Compound & Space group & System & Functional & Remark & Result & measured \\
\hline
Ni2HfTiO6 & R3 & - & r2SCAN & - & volume 10.6 Å³ per atom & - \\
LaNi3 & R-3m & -0.5% biaxial strain in the (0001) plane & PBE & doubtful & density of states within about 0.4 eV of the Fermi level 0.827 states/eV per atom & - \\
BiAl3O6 & R3 & - & SevenNet-0 (machine-learned potential) & - & volume 10.2 Å³ per atom & - \\
Cl1 O4 Rb1 & F-43m, no. 216 & +2.4% biaxial strain parallel to (001) & LDA & - & energy relative to the unstrained cell 1.935 meV/atom; mean in-plane stress, positive in tension 0.956 GPa & - \\
Cd1 Se4 Y2 & Fd-3m, no. 227 & external pressure of 2 GPa & LDA & - & hole mass (harmonic mean over directions) 0.283 m_e & - \\
MnRuCo2Sn2 & P-3m1 & on the lattice of MnRuCo2Ge2 & PBE & - & density of states within about 0.2 eV of the Fermi level 0.343 states/eV per atom; spin polarisation near the Fermi level 80.21 %; largest spin moment on one atom 2.992 μB & - \\
TaSiC2 & R3m & - & RPBE & - & density of states within about 0.2 eV of the Fermi level 0.390 states/eV per atom; mean Fermi velocity 3.611 10⁵ m/s & - \\
scandium(III) nitride & P6₃mc, no. 186 & at the lattice parameters of InN & PBE & - & calculated band gap 2.77 eV & unstrained ScN (Fm-3m): band gap 0.9 eV \\
O8 Ti3 W1 & C222, no. 21 & biaxially strained by +3% in the (010) plane, cell otherwise fixed & PW91 & - & calculated band gap 0.00 eV & - \\
Al3 Ga1 O6 & R3, no. 146 & uniaxial strain ε = -3% along [0001] & GW (G0W0 from PBE) & - & calculated band gap 6.94 eV & Al3 Ga1 O6 (alloy, R-3c): band gap 7.88 eV (film, XPS energy-loss onset) \\
NbW3Se6Te2 & Pm & -0.8% uniaxial strain along [010] & PBE+D3(BJ) & - & lattice constant a 5.841 Å; lattice constant b 3.345 Å; lattice constant c 12.99 Å; density 8.989 g/cm³; mean distance to the nearest neighbour 2.572 Å; shortest distance from Te to its first shell of neighbours 2.719 Å & - \\
N2 Nb1 Ti1 & C2/m, no. 12 & - & PET-OMAD-S (machine-learned potential) & - & bulk modulus 277 GPa & - \\
TaNbBi2 & Cm & - & PBEsol & - & bulk modulus 125 GPa & - \\
LaPb2NbO6 & Amm2 & - & PBE & - & lattice constant a 8.045 Å; lattice constant b 6.575 Å; lattice constant c 7.062 Å; density 6.599 g/cm³; mean distance to the nearest neighbour 2.086 Å; shortest distance from O to its first shell of neighbours 1.824 Å & - \\
Mn1 Rb2 Te2 & Ibam, no. 72 & - & WC & - & magnetic moment 1.00 μB per atom & - \\
Hg2 S3 Se1 Zn2 & P3m1, no. 156 & - & PBEsol & - & lattice constant a 3.984 Å; lattice constant c 13.37 Å; density 6.388 g/cm³; mean distance to the nearest neighbour 2.408 Å & - \\
Ge2As2Te5 & P-3m1 & -3.6% biaxial strain in the (0001) plane & rev-vdW-DF2 & - & lattice constant a 4.003 Å; lattice constant c 17.34 Å; density 6.441 g/cm³; mean distance to the nearest neighbour 2.875 Å; shortest distance from Te to its first shell of neighbours 2.816 Å; longest distance from Te to its first shell of neighbours 2.999 Å & unstrained Ge2As2Te5 (trigonal, P-3m1): a = 4.084, c = 17.01 Å, density 6.3 g/cm³ (X-ray density) \\
AlNbO4 & Cmmm & +2% uniaxial strain along [001] & LDA & - & calculated smallest direct gap 1.490 eV & - \\
In2GaAlP4 & Cm & on the lattice of In2GaAlAs4 & PBE & - & electron effective mass 0.04 electron masses & - \\
Mg5 S3 Se2 & R3m, no. 160 & - & PET-MAD-S 1.6 (machine-learned potential) & - & bulk modulus 53 GPa & - \\
Ge4 Pd3 Pt1 & Pm, no. 6 & -2% biaxial strain parallel to (001) & PBEsol & - & density of states within about 0.2 eV of the Fermi level 0.313 states/eV per atom; energy relative to the unstrained cell 7.636 meV/atom; mean in-plane stress, positive in tension -3.863 GPa & - \\
Ag1 Au1 Mg1 Sn1 & F-43m, no. 216 & - & rev-vdW-DF2 & - & volume 19.5 Å³ per atom & - \\
In2Al3PSb4 & R3m & - & PET-OMat-S (machine-learned potential) & without LO-TO splitting & highest zone-center phonon 404 cm⁻¹ & - \\
Cd4 S1 Se2 Te1 & Pmm2, no. 25 & - & r2SCAN & - & longest distance from Se to its first shell of neighbours 2.674 Å & - \\